{"compound": "KCuH3", "space_group": "I4/mcm", "system": "-2.4% uniaxial strain along [110]", "method": "DFT (PBEsol)", "cell parameter a [Å]": 5.654, "c [Å]": 6.960, "crystal density [g cm⁻³]": 3.158, "shortest K–X distance (X in the first shell) [Å]": 2.658, "maximum first-shell bond length around potassium [Å]": 2.827, "average lateral strain [%]": 1.167}
{"compound": "silicon carbide", "space_group": "P6_3mc, No. 186", "system": "(0001) biaxial strain, ε = -0.5%", "method": "DFT (PBEsol)", "cell parameter a [Å]": 3.065, "c [Å]": 40.35, "crystal density [g cm⁻³]": 3.245, "mean NN distance [Å]": 1.879, "shortest Si–X distance (X in the first shell) [Å]": 1.878, "maximum first-shell bond length around silicon [Å]": 1.894, "measured": "unstrained SiC (α, P63mc): density 3.214 g/cm³"}
{"compound": "Hf2ZrTiO8", "space_group": "P2/m, No. 10", "system": "under uniaxial strain of +1.5% in the [001] direction", "method": "DFT (PBEsol)", "cell parameter a [Å]": 4.711, "b-axis length [Å]": 3.153, "c [Å]": 9.673, "crystal density [g cm⁻³]": 7.213, "mean NN distance [Å]": 2.029, "shortest Hf–X distance (X in the first shell) [Å]": 2.060}
{"compound": "barium titanium oxide", "space_group": "I4/m, No. 87", "method": "r2SCAN meta-GGA", "cell parameter a [Å]": 12.60, "c [Å]": 3.847, "crystal density [g cm⁻³]": 5.073, "mean NN distance [Å]": 1.978, "shortest O–X distance (X in the first shell) [Å]": 1.805, "maximum first-shell bond length around oxygen [Å]": 1.985, "measured": "BaTiO3 (P4mm): density 5800 kg/m³ (literature input to plate model)"}
{"compound": "Rb2TaNbO6", "space_group": "P4/mmm", "method": "DFT (PBE)", "cell parameter a [Å]": 4.069, "c [Å]": 8.139, "crystal density [g cm⁻³]": 6.663, "mean NN distance [Å]": 2.202, "shortest Rb–X distance (X in the first shell) [Å]": 2.871, "maximum first-shell bond length around rubidium [Å]": 2.884}
{"compound": "AgIn2", "space_group": "R3m, No. 160", "system": "under uniaxial strain of -1.5% in the [11-20] direction", "method": "DFT (PBE)", "cell parameter a [Å]": 3.474, "c [Å]": 20.84, "crystal density [g cm⁻³]": 7.831, "mean NN distance [Å]": 2.956, "shortest In–X distance (X in the first shell) [Å]": 2.951, "maximum first-shell bond length around indium [Å]": 3.474}
{"compound": "Zr2GeSiO8", "space_group": "P3", "method": "DFT (PBEsol)", "cell parameter a [Å]": 5.861, "c [Å]": 9.675, "crystal density [g cm⁻³]": 2.372, "mean NN distance [Å]": 1.728, "shortest Ge–X distance (X in the first shell) [Å]": 1.741, "maximum first-shell bond length around germanium [Å]": 1.742}
{"compound": "cubic potassium tin iodide", "system": "P = 8 GPa", "method": "r2SCAN meta-GGA", "cell parameter a [Å]": 5.694, "crystal density [g cm⁻³]": 4.844, "mean NN distance [Å]": 3.083, "shortest I–X distance (X in the first shell) [Å]": 2.847, "maximum first-shell bond length around iodine [Å]": 2.847, "volume change [%]": -23.18}
{"compound": "GdNi2GaSi2", "space_group": "Cmcm, No. 63", "method": "PBE+U", "cell parameter a [Å]": 9.839, "b-axis length [Å]": 7.472, "c [Å]": 5.014}
{"compound": "Ta2S5", "space_group": "Cmmm, No. 65", "system": "P = 3 GPa", "method": "r2SCAN meta-GGA", "cell parameter a [Å]": 4.847, "b-axis length [Å]": 14.51, "c [Å]": 4.709, "crystal density [g cm⁻³]": 5.238, "mean NN distance [Å]": 2.361, "closest interatomic contact involving tantalum [Å]": 2.323}
{"compound": "Hf2ZrSe6", "space_group": "P-31m", "system": "at 3 GPa", "method": "PBE+D3(BJ)", "cell parameter a [Å]": 6.343, "c [Å]": 5.844, "crystal density [g cm⁻³]": 7.519, "mean NN distance [Å]": 2.648, "shortest Zr–X distance (X in the first shell) [Å]": 2.664, "maximum first-shell bond length around zirconium [Å]": 2.664}
{"compound": "NbCd3", "space_group": "Pm-3m, No. 221", "method": "DFT (PBEsol)", "cell parameter a [Å]": 4.226, "crystal density [g cm⁻³]": 9.467, "mean NN distance [Å]": 2.988, "measured": "a = 4.215 Å (diffraction)"}
{"compound": "VBi4Al7O18", "space_group": "P2", "method": "PBE+U", "cell parameter a [Å]": 7.826, "b-axis length [Å]": 5.840, "c [Å]": 8.289, "β (conventional cell) [°]": 90.10}
{"compound": "Cr2WMoN4", "space_group": "Pmm2, No. 25", "system": "(001) biaxial strain, ε = +1.5%", "method": "DFT (PBEsol)", "cell parameter a [Å]": 2.839, "b-axis length [Å]": 5.503, "c [Å]": 4.744, "crystal density [g cm⁻³]": 9.854, "mean NN distance [Å]": 2.067, "shortest N–X distance (X in the first shell) [Å]": 2.050}
{"compound": "Sr2ZrRuO6", "space_group": "C2/m, No. 12", "method": "DFT (PBEsol)", "cell parameter a [Å]": 9.769, "b-axis length [Å]": 5.643, "c [Å]": 5.693, "crystal density [g cm⁻³]": 6.016, "mean NN distance [Å]": 2.096, "β (conventional cell) [°]": 125.4}
{"compound": "SnGe3", "space_group": "P-4m2, No. 115", "method": "DFT (PBE)", "cell parameter a [Å]": 4.233, "c [Å]": 6.012, "crystal density [g cm⁻³]": 5.189, "mean NN distance [Å]": 2.567, "shortest Sn–X distance (X in the first shell) [Å]": 2.657, "maximum first-shell bond length around tin [Å]": 2.657}
{"compound": "IrPtGe2", "space_group": "Pmc2_1, No. 26", "system": "(010) biaxial strain, ε = -3.6%", "method": "DFT (PBE)", "cell parameter a [Å]": 3.590, "b-axis length [Å]": 6.536, "c [Å]": 5.403, "crystal density [g cm⁻³]": 13.95, "mean NN distance [Å]": 2.473, "shortest Ge–X distance (X in the first shell) [Å]": 2.464}
{"compound": "HfSnGeSi3N8", "space_group": "Pm", "method": "DFT (PBE)", "cell parameter a [Å]": 8.007, "b-axis length [Å]": 3.117, "c [Å]": 8.062, "crystal density [g cm⁻³]": 5.215, "mean NN distance [Å]": 1.809, "β (conventional cell) [°]": 116.4}
{"compound": "GaSe", "system": "sheet", "method": "DFT (PBE)", "cell parameter a [Å]": 3.814, "mean NN distance [Å]": 2.483, "distance between the outermost atomic planes [Å]": 4.820}
{"compound": "CdHgZn3S5", "space_group": "R3m, No. 160", "method": "DFT (PBEsol)", "cell parameter a [Å]": 3.910, "c [Å]": 48.66, "crystal density [g cm⁻³]": 5.175, "mean NN distance [Å]": 2.361}
{"compound": "layered perovskite distrontium ruthenate", "system": "(001) biaxial strain, ε = -1.5%", "method": "DFT (PBEsol)", "cell parameter a [Å]": 3.776, "c [Å]": 12.82, "crystal density [g cm⁻³]": 6.181, "mean NN distance [Å]": 2.099, "shortest Ru–X distance (X in the first shell) [Å]": 1.888, "maximum first-shell bond length around ruthenium [Å]": 2.079, "measured": "unstrained Sr2RuO4 (K2NiF4 type, I4/mmm): density 5.911 g/cm³; unstrained Sr2RuO4 (K2NiF4 type, tetragonal, I4/mmm): a = 3.871, c = 12.74 Å (powder, diffraction)"}
{"compound": "TiSi2O6", "space_group": "C2, No. 5", "system": "(001) biaxial strain, ε = +1.5%", "method": "DFT (PBE)", "cell parameter a [Å]": 9.622, "b-axis length [Å]": 5.135, "c [Å]": 5.740, "crystal density [g cm⁻³]": 2.343, "mean NN distance [Å]": 1.654, "shortest O–X distance (X in the first shell) [Å]": 1.631}
{"compound": "HfZrTi2O8", "space_group": "C2/m, No. 12", "system": "under uniaxial strain of -2.25% in the [001] direction", "method": "DFT (PBE)", "cell parameter a [Å]": 9.625, "b-axis length [Å]": 6.258, "c [Å]": 4.644, "crystal density [g cm⁻³]": 5.858, "mean NN distance [Å]": 1.996, "shortest Hf–X distance (X in the first shell) [Å]": 2.067}
{"compound": "Ta4Nb3C7", "space_group": "R3m, No. 160", "system": "(0001) biaxial strain, ε = +2%", "method": "DFT (PBEsol)", "cell parameter a [Å]": 3.207, "c [Å]": 53.11, "crystal density [g cm⁻³]": 11.45, "mean NN distance [Å]": 2.237, "shortest Ta–X distance (X in the first shell) [Å]": 2.230, "maximum first-shell bond length around tantalum [Å]": 2.245}
{"compound": "AgNiRhF6", "space_group": "P42nm", "method": "PBE+U", "cell parameter a [Å]": 5.001, "c [Å]": 9.810}
{"compound": "Mo4SSe4Te3", "space_group": "P3m1, No. 156", "method": "PBE+D3(BJ)", "cell parameter a [Å]": 3.341, "c [Å]": 26.02, "crystal density [g cm⁻³]": 7.355, "mean NN distance [Å]": 2.559, "shortest S–X distance (X in the first shell) [Å]": 2.426, "maximum first-shell bond length around sulfur [Å]": 2.426}
{"compound": "Pb2ZrGeN4", "space_group": "Cm", "method": "DFT (PBEsol)", "cell parameter a [Å]": 9.650, "b-axis length [Å]": 5.929, "c [Å]": 5.408, "crystal density [g cm⁻³]": 8.119, "mean NN distance [Å]": 2.005, "β (conventional cell) [°]": 123.0}
{"compound": "AuCo2Sn", "space_group": "P-6m2, No. 187", "system": "↑↓↑↓ spin stacking of (0001) planes", "method": "DFT (PBEsol)", "cell parameter a [Å]": 3.917, "c [Å]": 4.780, "crystal density [g cm⁻³]": 11.34, "mean NN distance [Å]": 2.437}
{"compound": "SmO", "space_group": "Fm-3m, No. 225", "method": "DFT (PBE)", "cell parameter a [Å]": 5.036, "crystal density [g cm⁻³]": 8.652, "mean NN distance [Å]": 2.518, "shortest Sm–X distance (X in the first shell) [Å]": 2.518, "maximum first-shell bond length around samarium [Å]": 2.518, "measured": "a = 4.943 Å (rock salt, phase prepared at high pressure)"}
{"compound": "ScGe2SbS5", "space_group": "P3m1, No. 156", "system": "(0001) biaxial strain, ε = +2%", "method": "rev-vdW-DF2", "cell parameter a [Å]": 3.884, "c [Å]": 15.08, "crystal density [g cm⁻³]": 3.980, "mean NN distance [Å]": 2.649, "shortest S–X distance (X in the first shell) [Å]": 2.527, "maximum first-shell bond length around sulfur [Å]": 2.939}
{"compound": "Ba3ZrTi2O9", "space_group": "Pmm2, No. 25", "method": "DFT (PBE)", "cell parameter a [Å]": 4.098, "b-axis length [Å]": 12.15, "c [Å]": 4.209, "crystal density [g cm⁻³]": 5.886, "mean NN distance [Å]": 2.129}
{"compound": "SnGeSe2", "space_group": "Pmc2_1, No. 26", "system": "under uniaxial strain of -1% in the [100] direction", "method": "rev-vdW-DF2", "cell parameter a [Å]": 3.990, "b-axis length [Å]": 4.489, "c [Å]": 11.29, "crystal density [g cm⁻³]": 5.735, "mean NN distance [Å]": 2.634, "shortest Sn–X distance (X in the first shell) [Å]": 2.793}